Simulation summary

Q: What does HISS give for the ordered Mg0.5Cd0.5S0.5Se0.5 (110) surface (P4/mmm, No. 123) (8.2 Å film)?
A: The calculated minimum direct energy gap is 2.150 eV.

Task: estimate the rev-vdW-DF2 result for the (100) surface of Mg2ZnN2 (C2/m) (18.5 Å film).
Answer: calculated minimum direct energy gap 0.818 eV

Q: What does evGW0@r2SCAN give for Rb2Te5 (C2/m, No. 12)?
A: The calculated minimum direct energy gap is 1.623 eV.

Task: estimate the HSE06 result for the Ba4PbAt4 (110) surface (C2/m, No. 12) (9.6 Å film).
Answer: calculated minimum direct energy gap 0.941 eV

Task: estimate the HSEsol result for the In2AlNAs2 (11-20) surface (P3m1, No. 156) (7.9 Å film).
Answer: calculated minimum direct energy gap 1.128 eV

Task: estimate the HISS result for the ordered MgS0.5Se0.5 (110) surface (I-42d, No. 122) (10.2 Å film).
Answer: calculated minimum direct energy gap 4.350 eV

Q: What does HISS give for the ordered GaP0.4As0.2Sb0.4 (010) surface (Imm2, No. 44) (8.1 Å film)?
A: The calculated minimum direct energy gap is 1.422 eV.

Task: estimate the HSE06+D3 result for a 2D form of ordered MoS1.5Te0.5 (P2/m, No. 10) (1 layer).
Answer: calculated minimum direct energy gap 2.054 eV

Q: What does r²SCAN give for BaMgF4 (Cmc21)?
A: The calculated minimum direct energy gap is 8.032 eV.
When it is measured, the optical gap is 9.5 eV (absorption onset from transmission and excitation spectra).

Q: What does HSE06 give for the LaInOSe2 (110) surface (Aem2, No. 39) (5.3 Å film)?
A: The calculated minimum direct energy gap is 2.898 eV.

Q: What does HSE06 give for the Ga2AlP3 (010) surface (Cc, No. 9) (11.6 Å film)?
A: The calculated minimum direct energy gap is 2.477 eV.

Q: What does HSE06 give for the laurionite-type SrHOI (010) surface (10.5 Å film)?
A: The calculated minimum direct energy gap is 4.346 eV.